| crystal | space group | case | theory | remark | E_vac − E_CBM [eV] | experimental value |
|---|---|---|---|---|---|---|
| SnS2 | - | neutral Sn vacancy in a sheet, 36-atom cell | GGA-PBEsol | - | 5.3 | - |
| In₂NP | P3m1 | (11-20)-oriented surface, 7.8 Å slab | GGA-PBE | - | 4.6 | - |
| InAlSb₂ | R3m | (11-20)-oriented surface, 9.1 Å slab | GGA-PBE | - | 3.9 | - |
| SiGe₂N₄ | P2₁/m | (010)-oriented surface, 6.0 Å slab | r2SCAN meta-GGA | - | 4.6 | - |
| ZrTiO₄ | P2/c | (001)-oriented surface, 5.1 Å slab | PBE+U | - | 2.8 | - |
| BiSbSeTe₂ | P2/m | two-dimensional (2D) nanosheet, 1 layer thick | HSE06 hybrid DFT | - | 4.3 | - |
| tetragonal LaOCl | - | (100)-oriented surface, 8.3 Å slab | PBE+D3(BJ) | - | 1.6 | - |
| InGaO3 | R-3 | (0001) surface, 9.5 Å film | GGA-PBE | - | 4.5 | - |
| SnHfO4 | I41md | (110) surface, 4.8 Å film | PBE0@PBE | - | 4.6 | - |
| Hf3ZrS4Se4 | Pm | sheet, 1 layer | rSCAN | - | 5.2 | - |
| ferroelectric LiTaO₃ | R3c | (11-20)-oriented surface, 10.3 Å slab | RPBE | - | 3.0 | - |
| ScAlN₂ | P4/mmm | (110)-oriented surface, 6.4 Å slab | r2SCAN meta-GGA | - | 2.0 | - |
| PbZnPF | P4/nmm | (100)-oriented surface, 5.9 Å slab | HSE06@PBE | - | 3.9 | - |
| In₃Ga₂AlP₆ | C2 | (100)-oriented surface, 12.0 Å slab | GGA-PBE | - | 4.0 | - |
| alpha-GeSe | - | two-dimensional (2D) nanosheet, 2-layer slab | rev-vdW-DF2 | - | 3.7 | GeSe (Pnma): electron affinity 4.27 eV (ionisation energy less the band gap) |
| BN | P-6m2 | sheet, 2 layers | vdW-DF-cx | doubtful | 1.7 | BN (cubic, F-43m): electron affinity -0.3 eV |
| Al₂TeSe | - | S_Se in a sheet, 1 out of 12 | HSE06 hybrid DFT | doubtful | 3.4 | - |
| zincblende SiGe | - | (110)-oriented surface, H-terminated 5.9 Å slab | HSE06@PBE | - | 2.9 | - |
| Sr2ZrTiO6 | I4/m | (100) surface, 11.2 Å film | GGA-PBE | - | 3.0 | - |
| Ga2AlAs3 | P3m1 | (11-20) surface, 6.0 Å film | HSE06@PBE | - | 4.6 | - |
| RbLaO₂ | R-3m | (11-20)-oriented surface, 5.6 Å slab | PBE+D3 | - | 1.4 | - |
| Al₅GaSb₆ | Cm | (010)-oriented surface, 13.2 Å slab | GGA-PBE | - | 4.0 | - |
| Pb₃Se₂Te | I4/mmm | (110)-oriented surface, 9.3 Å slab | GGA-PBE | - | 3.8 | - |
| Sb₂Se₂Te | R3m | two-dimensional (2D) nanosheet, 2-layer slab | rev-vdW-DF2 | doubtful | 5.3 | - |
| rocksalt CsI | - | (110)-oriented surface, 10.8 Å slab | GGA-PBEsol | - | 1.6 | CsI (Pm-3m): electron affinity 0.1 eV |
| Al3GaSe4 | - | sheet | r2SCAN+D3(BJ) | doubtful | 3.6 | - |
| 3C-SiC | - | (110)-oriented surface, H-terminated 6.2 Å slab | GGA-PBEsol | - | 2.8 | - |
| Sb₂SSeTe | R3m | two-dimensional (2D) nanosheet, 2-layer slab | PBE+D3 | doubtful | 5.7 | - |
| Bi₃SbTe₆ | - | neutral V_Te (site 1 of 6) in a sheet, supercell size: 20 atoms | rSCAN | - | 4.5 | - |
| SnGeSTe | R3m | (11-20) surface, 4.2 Å film | GGA-PBEsol | - | 3.9 | - |
| MoCoSi | F-43m | (110)-oriented surface, 7.8 Å slab | GGA-PBE | - | 4.7 | - |
| AgCoO₂ | R-3m | (11-20)-oriented surface, 5.7 Å slab | r2SCAN meta-GGA | - | 4.2 | - |